Computed values

We ran PBE0-D3(BJ)//ωB97X-D3(BJ) on the gas-phase ion-pair formation e⁻ + Ga(CH2tBu)Cl2 → Ga(CH2tBu)Cl⁺ + Cl⁻ + e⁻ (remark: not checked against measurements) and found that its thermochemical threshold energy at 0 K is 7.34 eV.
When an O vacancy in a TiN(001)/amorphous Ta2O5/TiN(001) stack (2.1 Å from the electrode's outer plane at interface 2, at a site bonded to 2 Ta + 1 Ti, 8.6×10¹³ per cm²) is calculated with DFT-HSE06 (remark: one site in one model; the oxide holds a little charge at the Fermi level; only its sign was checked against measurements), the shift of the electron barrier (positive if the effective work function rises) is -0.06 eV.
We ran DFT-r2SCAN on an In atom (bonded to 4 O at 2.02 to 2.15 Å) in reduced-density amorphous InGaZnO4 (ρ = 5.24 g cm⁻³) (defect-free, quenched sample 7) (remark: such values missed their lab check, which had only other elements; a learned potential made the glass) and found that its quadrupole coupling C_Q of ¹¹⁵In is 214 MHz and its field-gradient asymmetry η is 0.14.
We ran r²SCAN ΔSCF on r²SCAN+rVV10 geometries on a Cl atom (bonded to Mo, and to 2 Cu of the surface) of intact adsorbed MoO2Cl2 on adsorbate-free Cu (111) facet (coverage 1.14 per nm²) (remark: its lab check passed, but had no case like this; partly dissociated, with a bond stretched by over 18%; at best metastable, as a reacted form is lower) and found that its core-level Cl 2p3/2 binding energy (from the Fermi level, calibrated to one measured line) is 198.18 eV.
We ran DFT-r2SCAN on Al replacing Sc at the coincidence heterointerface of Al3Sc(111) and the Ti-terminated (111) face of TiN (substituting for Sc 3.6 Å from the interface plane, one antisite atom per 0.87 nm², matched at 1:4 surface cells, rotated by 0°, TiN strained by -3.4% and -3.4%) (remark: not checked against measurements; an idealized interface, with no sites tried inside the TiN) and found that its segregation energy from a substitutional site in bulk Al3Sc (negative if bound) is 0.11 eV.
When butyltrihydroxysilane adsorbed on SiOCH, modeled as methylated amorphous SiO2 with 2.8 Si-CH3 and 1.4 OH per nm² (1.45 nm² cell) is calculated with transition-state theory on optB88-vdW//r²SCAN+rVV10 (remark: not checked against measurements; one patch of a glass that a learned potential made; the slab may have a lower form), the Arrhenius activation energy of molecular desorption (250 °C) is 1.26 eV, the log10 of the rate constant of molecular desorption in s⁻¹ (150 °C) is 4.8, the log10 of the rate constant of molecular desorption in s⁻¹ (250 °C) is 7.7, the log10 of the rate constant of molecular desorption in s⁻¹ (350 °C) is 9.6 and the log10 of the rate constant of molecular desorption in s⁻¹ (450 °C) is 11.0.
We ran DD-r²SCAN on Ir on C's site in C [Fd-3m] (in its lowest form at each charge) and found that its relaxation volume (charge +1, Fermi level at the valence band top) is 13.3 Å³, its relaxation volume (charge +1, Fermi level at the conduction band bottom) is 14.1 Å³, its slope of the formation energy with tensile biaxial strain in the (001) plane (charge +1, Fermi level at the valence band top) is -694 meV/% and its slope of the formation energy with tensile strain under uniaxial stress along [110] (charge +1, Fermi level at the valence band top) is -343 meV/%.
We ran DFT-r2SCAN on a Si dangling bond (backed by two Ge and one O) near the interface of HfO2/SiO2 on Si0.75Ge0.25(001) strained to Si (0.4 Å into the Si0.75Ge0.25 from interface 4, the lower (001) face of Si0.75Ge0.25 against SiO2, total charge 0, reaction: Si-H + H2O → Si-OH + H2) (remark: one path at one site in one model; the products have a lower arrangement; only H's modes are counted; not checked against measurements) and found that its zero-point correction to the forward barrier (with hydrogen) is -0.148 eV, its zero-point correction to the forward barrier (with deuterium) is -0.105 eV, its zero-point correction to the reverse barrier (with hydrogen) is -0.026 eV, its zero-point correction to the reverse barrier (with deuterium) is -0.018 eV, its zero-point correction to the reaction energy (with hydrogen) is -0.123 eV and its zero-point correction to the reaction energy (with deuterium) is -0.087 eV.
We ran r²SCAN+rVV10 on rescaled rev-vdW-DF2 geometries on one carbon atom incorporated on the cobalt sublattice of CoAl at 2.1 Å below the Al/Co-terminated (110) face (C relaxes off the site) (remark: the same calculation in rev-vdW-DF2 missed its lab check on pure metals; the slab may have a lower magnetic state) and found that its substitution energy (C taken from gaseous CH4 minus 2 H2, Co returned to ferromagnetic solid Co) is 3.87 eV and its segregation energy (from the like site 4.1 Å deep, negative if this site is favored) is -1.90 eV.
We ran r²SCAN on r²SCAN+rVV10 geometries on a C atom (in C6H16HfN2; bonded to 3 H and N; one of 2 alike) of the adsorbed product of the step O-H* + O-Hf(NEtMe)3* → (O)2Hf(NEtMe)2* + HNEtMe (earlier: Hf(NEtMe)4 binds at O-H and loses NEtMe as HNEtMe) on hydroxylated hexagonal La2O3(0001), with 10.0 OH per nm² (coverage 0.83 per nm²) (remark: one of several forms of this termination; the surface is metastable, as it has a lower form; the product may have lower forms; a little less sure, as it converged slowly) and found that its Bader charge of C (with the core hole, counting its charge) is -0.75 e and its adsorbate's gain of Bader electrons with the core hole (which overstates the charge transfer) is 0.13.
We ran ωB97M-V//ωB97X-D3(BJ) on the gas-phase dissociation Sn(NHMe)(NEtMe) → Sn(NEtMe) + NHMe (remark: not checked against measurements) and found that its bond dissociation energy at 0 K is 2.89 eV.
We ran r²SCAN+rVV10 on Cl at the S site of monolayer SnS in its puckered, phosphorene-type phase (free-standing) (remark: depends on the cell's size; a carrier spreads over the cell; one charge is never the lowest in HSE06 (negative U); such values missed their lab check) and found that its transition level above valence band (+1/0) is 1.53 eV, its transition level below conduction band (+1/0) is 0.34 eV, its transition level relative to the vacuum level (+1/0) is -3.42 eV, its transition level above valence band (0/-1) is 1.62 eV, its transition level below conduction band (0/-1) is 0.25 eV and its transition level relative to the vacuum level (0/-1) is -3.34 eV.
We ran scalar-relativistic r²SCAN on a neutral Mg atom interacting with a neutral Re atom in vacuum (lowest electronic state found) and found that its energy of the next electron configuration found above the lowest (0.9 Å apart) is 0.21 eV, its energy of the next electron configuration found above the lowest (1 Å apart) is 0.23 eV, its energy of the next electron configuration found above the lowest (1.1 Å apart) is 0.24 eV, its energy of the next electron configuration found above the lowest (1.2 Å apart) is 0.82 eV, its energy of the next electron configuration found above the lowest (1.3 Å apart) is 0.37 eV and its energy of the next electron configuration found above the lowest (1.4 Å apart) is 0.15 eV.
We ran DFT-r2SCAN on Os4Al13 [C2/m] (r2SCAN structure, axes b < c < a) and found that its mean Fermi velocity is 4.97 ×10⁵ m/s.
When an H atom (neighbours Ga at 1.62 Å (which has 3 O), Ga at 1.95 Å (3 O); nearest O at 2.70 and 2.72 Å) at an O vacancy holding one H (charge 0; as H on metal; the missing O was bonded to 3 Ga; nearest metals Ga at 1.7 Å, Ga at 2.2 Å, Ga at 2.3 Å, Zn at 3.2 Å and Ga at 3.5 Å) in a-GaZnO (Ga:Zn = 5:1) is calculated with LAK on r²SCAN geometries (remark: not checked against measurements; a learned potential made the glass; this form is never the stable one in HSE06), the isotropic ¹H hyperfine coupling is 22.5 MHz, the principal ¹H hyperfine value (smallest in size) is 9.8 MHz, the principal ¹H hyperfine value (middle in size) is 10.3 MHz and the principal ¹H hyperfine value (largest in size) is 47.3 MHz.
We ran r²SCAN+rVV10 on the reaction MoO2Cl2 → MoO2Cl* + Cl* at a full inhibitor layer of aniline (bound by aniline → C6H6N* + ½ H2; 2.6 per nm²), less one molecule per cell, on bare (110) face of molybdenum (1.54 nm² cell) and found that its reacting Mo-Cl distance at the transition state (shorter of two) is 2.71 Å, its reacting Mo-Cl distance at the transition state (longer of two) is 3.00 Å and its reacting Mo-Mo distance at the transition state is 2.56 Å.
We ran ωB97M-V//r²SCAN+rVV10 on the reaction Hf* + 4 F* + 2 H2(g) → Hf vacancy + HfH2F2(g) + 2 HF(g) at a top Hf atom (originally bonded to 5 F and 1 O) on amorphous HfO2 with 6.7 F/nm² (1.19 nm² cell) (remark: r2SCAN+rVV10 missed its lab check on which materials etch; one patch of a glass that a learned potential made; the surface is metastable, as it has a lower form) and found that its overall reaction energy per atom removed is 8.68 eV.
When the 1st TS of In-O scission in In2O3 wet etching (etchant HBr, water solvent, cluster model In(OH)2(H2O)-OIn(OH)2(H2O)) (3 further explicit waters, etchant at 1 mol/L, its parts already together, a path on which the metal first binds the new group; at this point: In-Br forms) is calculated with ωB97M-V/SMD//B3LYP-D4, the In-O Wiberg bond order (bond to the leaving group) is 0.39, the intrinsic atomic orbital charge on the central In is 1.54 e, the intrinsic atomic orbital charge on the leaving O is -0.90 e and the In-Br Wiberg bond order (forming bond) is 0.18.
When a Zn atom (bonded to 4 O at 1.92 to 2.07 Å) in amorphous In-Ga-Zn oxide (In:Ga:Zn = 2:2:1) (defect-free, quenched sample 1) is calculated with r²SCAN with semicore states (remark: such values missed their lab check; a learned potential made the glass), the quadrupole coupling C_Q of ⁶⁷Zn is 18.5 MHz.
We ran DFT-r2SCAN on a Zn atom (bonded to 4 O; 3.44 Å from the defect) at interstitial H (charge -1; as H on metal; nearest metals Zn at 1.6 Å, Zn at 1.7 Å, Zn at 3.2 Å, Zn at 3.2 Å and Zn at 3.2 Å) in a-GaZnO (Ga:Zn = 1:5) (remark: not checked against measurements; a learned potential made the glass; usually not the lowest form at this charge; without the cell's charged background, about 0.2 eV higher per unit of positive charge; with the core hole its sign may differ) and found that its initial-state Zn 1s binding-energy shift (relative to its element's mean in the defect-free film) is -0.52 eV and its initial-state Zn 1s binding-energy shift (relative to the same atom without the defect) is -0.23 eV.
When an In atom (with a share of the trapped electrons; neighbours O at 2.07, 2.11, 2.16 and 2.29 Å; nearest metal Zn at 2.69 Å; 2.02 Å from the defect) at an O vacancy (charge 0; the missing O was bonded to 2 In and 2 Zn; nearest metals Zn at 1.7 Å, In at 1.8 Å, In at 2.0 Å, Zn at 2.4 Å and Zn at 3.1 Å) in amorphous 5:1:6 indium-gallium-zinc oxide is calculated with LAK on r²SCAN geometries (remark: such values missed their lab check, which had only other elements; a learned potential made the glass), the quadrupole coupling C_Q of ¹¹⁵In is -208 MHz and the field-gradient asymmetry η is 0.76.
When Ba2Cu3P4 [Ibam] (r2SCAN structure, axes c < a < b) is calculated with PBEsol + Boltzmann transport with a constant mean free path (remark: the same calculation in r2SCAN missed its lab check), the apparent carrier density from the size of the mean Hall coefficient at 295 K is 0.670 ×10²² cm⁻³ and the Hall mobility at 295 K per nm of mean free path is 3.21 cm²/(V s).
We ran DFT-r2SCAN on Hf6PtAl2 [P-62m] and found that its lattice constant a is 7.919 Å and its lattice constant c is 3.340 Å. Experiment gives Hf6PtAl2 (P-62m) a = 7.905, c = 3.344 Å (polycrystal, X-ray powder diffraction).
When single Rh atom on freestanding pristine monolayer WS2 in the 1H phase (where it lands, in a periodic sheet of 81 atoms) is calculated with r²SCAN+rVV10, the highest filled level relative to the vacuum (on the atom's side) is -5.17 eV and the lowest empty level relative to the vacuum (on the atom's side) is -4.80 eV.
We ran rev-vdW-DF2 on Si2H6 on Ru(0001) in the presence of preadsorbed acac (2.5 ligands/nm²) (1.59 nm² cell, acac: acetylacetonate) (remark: an adsorbate has partly split; an adsorbed state may be short-lived; it may split as it lands) and found that its shortest bond from adsorbate Si to surface Ru is 2.33 Å, its shortest bond from adsorbate H to surface Ru is 1.68 Å, its longest Si-H bond length within the adsorbate is 1.84 Å and its Si-Si bond length within the adsorbate is 2.78 Å.
We ran DFT-r2SCAN on substitutional Sn on the Al sublattice at the (211) twin boundary in θ-CuAl2 (substituting for Al 1.7 Å from the boundary plane, one solute atom per 0.74 nm²) (remark: not checked against measurements) and found that its segregation energy from a substitutional site in bulk CuAl2 (negative if bound) is 0.03 eV.
We ran scalar-relativistic r²SCAN on a neutral Be atom interacting with a neutral Rb atom in vacuum (lowest electronic state found, spin-unrestricted) and found that its expectation value of S² (0.35 Å apart) is 3.76, its expectation value of S² (0.4 Å apart) is 3.76, its expectation value of S² (0.45 Å apart) is 3.76, its expectation value of S² (0.5 Å apart) is 3.76, its expectation value of S² (0.6 Å apart) is 3.76 and its expectation value of S² (0.7 Å apart) is 3.76.
When wurtzite Al0.75Sc0.25N doped with 16.7% Y on the cation sites ((0001) film at -1% biaxial strain, one quasi-random Al28Sc12Y8N48 cell) is calculated with DFT-PBEsol (remark: not checked against measurements), the static permittivity perpendicular to c (at fixed strain) is 10.78 and the static permittivity along c (at fixed strain) is 14.64.
We ran B2GP-PLYP-D3(BJ)//ωB97X-D3(BJ) on gaseous Mo(iPrCp)2H (name: hydridobis(isopropylcyclopentadienyl)molybdenum) (remark: not checked against measurements; a ground state's spin is unsure) and found that its adiabatic ionization energy (the cation is rearranged) is 5.61 eV.
When the gas-phase reaction SiH(NMe2)3 + HF → SiHF(NMe2)2 + HNMe2 is calculated with PBE0-D3(BJ) (remark: not checked against measurements; the barrier from the reactants' complex may be much higher), the activation enthalpy at 298 K (one step, from separated reactants) is 2.0 kJ/mol and the activation entropy at 298 K and 1 bar (one step, from separated reactants) is -149 J/(mol K).
When the Zn–vacancy complex (Zn_{Si}–V_{Si}) in Si (in its lowest form at each charge) is calculated with DFT-r2SCAN (remark: the spin is unsure), the relaxation volume (charge -2, Fermi level at the valence band top) is -10.7 Å³, the relaxation volume (charge -2, Fermi level at the conduction band bottom) is -5.1 Å³, the slope of the formation energy with tensile biaxial strain in the (001) plane (charge -2, Fermi level at the valence band top) is 82 meV/%, the slope of the formation energy with tensile strain under uniaxial stress along [110] (charge -2, Fermi level at the valence band top, minimum over orientations) is 14 meV/% and the slope of the formation energy with tensile strain under uniaxial stress along [110] (charge -2, Fermi level at the valence band top, maximum over orientations) is 63 meV/%.
When an N dangling bond (backed by three Ga) with added F near the interface of Al2O3 on GaN(0001) (1.3 Å into the GaN from interface 2, the N face, (000-1), of GaN against Al2O3) is calculated with DFT-HSE06 (remark: one site in one model), the net spin moment (charge state 0) is 0.00 μB, the length of the F atom's shortest bond, to N (charge state 0) is 1.438 Å and the intrinsic atomic orbital (IAO) charge of the F atom (charge state 0) is -0.20 e.